formula & symmetry & case & method & remark & result & measured \\
\hline
Fe1 Te2 Y6 & P$\bar{6}$2m & chlorine incorporated on the tellurium sublattice, 1 of 6 replaced & PBEsol+DMFT & - & largest lasting moment of a d shell in the paramagnet 0.869 μB; largest instantaneous moment of a d shell 2.047 μB & - \\
ordered Mg$_{0.8}$Zn$_{0.2}$Ag & P4/mmm & (110) facet, film 9.2 angstroms in thickness & r²SCAN & - & work function 4.14 eV & - \\
C2 Si1 Ti2 W1 & P6$_{3}$/mmc & antimony incorporated on the silicon sublattice, 1 of 8 replaced & PBEsol & - & density of states within about 0.4 eV of the Fermi level 0.480 states/eV per atom & - \\
Au11 Ba1 Zn1 & C2/m & indium incorporated on the gold sublattice (next to 8 Au and 2 Zn), 4.55% In-doped & BEEF-vdW & - & density of states within about 0.4 eV of the Fermi level 0.275 states/eV per atom & - \\
half-Heusler ZrNiBi & - & (110) facet, film 11.0 angstroms in thickness & SCAN+rVV10 & - & density of states within about 0.2 eV of the Fermi level 0.492 states/eV per atom & - \\
Cu4ZnHgGe2Se6Te2 & Amm2 & - & PET-OMat-S (machine-learned potential) & - & volume 24.7 Å³/atom & - \\
MoO$_{3}$-II & - & zinc incorporated on the molybdenum sublattice, 12.5% Zn-doped & rVV10 & doubtful: the cell isn't fully relaxed & net spin moment of the cell 3.126 μB; largest spin moment on one atom 1.420 μB & - \\
B2 PdCu & - & silicon incorporated on the copper sublattice, 12.5% Si-doped & LDA & - & density of states within about 0.4 eV of the Fermi level 0.320 states/eV per atom & - \\
monoclinic LaVO$_{4}$ & - & - & HSE06 & - & theoretical widest gap near the Fermi level 5.133 eV; theoretical gap between filled and empty levels 5.133 eV & band gap 3.5 eV (monoclinic monazite, powder) \\
2H-CuAlO$_{2}$ & P6$_{3}$/mmc & iron incorporated on the copper sublattice, 1 of 8 replaced & BLYP+U & doubtful & theoretical widest gap near the Fermi level 0.895 eV & - \\
In1 Si1 Te3 & P$\bar{3}$1m & - & GW (G₀W₀@r2SCAN) & - & theoretical band gap 1.07 eV & - \\
Sc3ZnAl3Si2 & P-62m & (10-10) surface, 5.8 Å film & r²SCAN & doubtful & work function 3.29 eV & - \\
ordered NbAs$_{0.5}$P$_{0.5}$ & C2 & bismuth incorporated on the phosphorus sublattice (site 2 of 2), 1 of 9 replaced & LDA & doubtful: it includes the strain energy of another functional's geometry & substitution energy 3.42 eV & - \\
Ba3Rh & Cmcm & - & PBEsol & - & formation energy -0.14 eV/atom & - \\
Al3 Fe2 Pt1 & P4/mmm & (101) facet, film 11.0 angstroms in thickness & PBEsol & - & mean distance to the nearest neighbour 2.451 Å; distance between the film's outermost nuclei 10.12 Å; shortest distance between two atoms 2.367 Å & - \\
Cd3 Hg2 S7 Zn2 & R3m & phosphorus incorporated on the sulfur sublattice (next to 3 Cd and 1 Hg), 3.57% P-doped & HSE06 & doubtful & theoretical widest gap near the Fermi level 1.125 eV & - \\
Ag1 Ca2 Ga3 Pt4 & P$\bar{4}$m2 & neutral native calcium interstitial, relative to the pure elements, supercell of 40 atoms & optB88-vdW & doubtful: it includes the strain energy of another functional's geometry & formation energy 1.56 eV & - \\
Bi1 Sb1 Se2 Te1 & R3m & free-standing 2D crystal, 1 monolayer & LDA & - & electron affinity 5.04 eV & - \\
As5 Ga4 In3 P2 & Cm & - & r2SCAN+D3(BJ)-ATM & - & theoretical band gap 0.80 eV & - \\
Cu3 Ni1 Si4 Zr2 & P$\bar{4}$m2 & palladium incorporated on the copper sublattice (site 1 of 3), 1 of 12 replaced & r²SCAN & - & lattice constant a 3.756 Å; lattice constant c 10.04 Å; mean distance from the doped site to its 4 nearest neighbours 2.325 Å; change in volume per atom 0.817 % & - \\
spinel MgV$_{2}$O$_{4}$ & Fd$\bar{3}$m & hafnium incorporated on the magnesium sublattice, 1 of 4 replaced & HSEsol & not the ground state & net spin moment of the cell 18 μB; largest spin moment on one atom 2.274 μB & - \\
P1 Pd6 Sn2 & P31m & - & rev-vdW-DF2 & - & density of states within about 0.4 eV of the Fermi level 0.284 states/eV per atom & - \\
Nb1 S8 V3 & Imm2 & - & r2SCAN+D3(BJ) & - & magnetic moment 0.31 μB/atom & - \\
AgSn5 & Cmmm & (010) surface, 7.3 Å film & LDA & doubtful: it includes the strain energy of another functional's geometry & surface energy 0.50 J/m2 & - \\
AlB2-type ScB$_{2}$ & - & - & vdW-DF3-opt1 & - & density of states within about 0.4 eV of the Fermi level 0.301 states/eV per atom & - \\
Ti1 Zn6 Zr5 & Cmmm & neutral vacancy on the zinc sublattice (next to 1 Ti, 6 Zn and 7 Zr), supercell of 36 atoms & BEEF-vdW & - & density of states within about 0.4 eV of the Fermi level 0.694 states/eV per atom & - \\
I6 Lu1 Sb1 & C2 & free-standing 2D crystal, 1 monolayer & rVV10 & - & electron affinity 3.71 eV & - \\
BaGeAs & P-6m2 & (11-20) surface, 9.2 Å film & r2SCAN+SOC & - & work function 3.13 eV & - \\
O1 Sc3 Sn1 & P4/mbm & (100) facet, film 12.3 angstroms in thickness & PBEsol & - & work function 2.76 eV & - \\
Zr2Co2Sn & - & (100) film, about 11 Å thick (on the ordered crystal's own axes), with Fe for the outermost Co & HSE06 & - & theoretical band gap 0.00 eV & - \\
Ca1 Ga2 Ru1 & R$\bar{3}$m & (11$\bar{2}$0) facet, film 10.5 angstroms in thickness & PBEsol & - & density of states within about 0.2 eV of the Fermi level 0.539 states/eV per atom & - \\
Cs1 Cu1 S4 & P2$_{1}$2$_{1}$2$_{1}$ & - & SOGGA & - & theoretical widest gap near the Fermi level 1.748 eV; theoretical gap between filled and empty levels 1.748 eV & - \\